First-principles data

Task: estimate the DFT-HSE06 result for In2GaTe2Se (P-3m1) (+3% biaxial strain in the (11-20) plane, other dimensions held).
Answer: calculated VBM–CBM gap 0.0 eV

Task: estimate the DFT-HSE06 result for Al3GaS6 (P1).
Answer: calculated VBM–CBM gap 3.6 eV

As measured, SnSe2 (P-3m1) has a band gap of 1.23 eV (piezoreflectance and absorption).
Task: estimate the PBEsol+D3(BJ) result for 1T-tin(IV) selenide (remark: doubtful: the gap is so narrow that the bands may be crossed or inverted).
Answer: calculated VBM–CBM gap 0.1 eV

Task: estimate the DFT-HSE06 result for BeZnS2 (Pmn21).
Answer: calculated VBM–CBM gap 3.9 eV

Q: What does MS-B86bl give for MgCdHg2Se4 (I-42m) (+1.6% uniaxial strain along [100])?
A: The calculated VBM–CBM gap is 0.5 eV.

Q: What does DFT-r2SCAN give for chromium monophosphide (CrP) (Cmcm)?
A: The calculated VBM–CBM gap is 0.0 eV.

Q: What does B1WC give for Ba4TeS3 (Pm-3m)?
A: The calculated VBM–CBM gap is 2.8 eV.

Task: estimate the BEEF-vdW result for VNO5 (P4/nmm).
Answer: calculated VBM–CBM gap 1.1 eV

Q: What does LAK give for cubic antiperovskite Mg3NAs (at 5 GPa)?
A: The calculated VBM–CBM gap is 2.1 eV.

Task: estimate the r²SCAN+SOC result for Ba3SrZnCd (Amm2).
Answer: calculated VBM–CBM gap 0.0 eV

Q: What does DFT-HSE06 give for La2Cr2O3Se2 (I4/mmm) (remark: not the ground state; doubtful)?
A: The calculated VBM–CBM gap is 1.1 eV.

Q: What does DFT-HSE06 give for Cd4SSe2Te (Cmmm)?
A: The calculated VBM–CBM gap is 0.0 eV.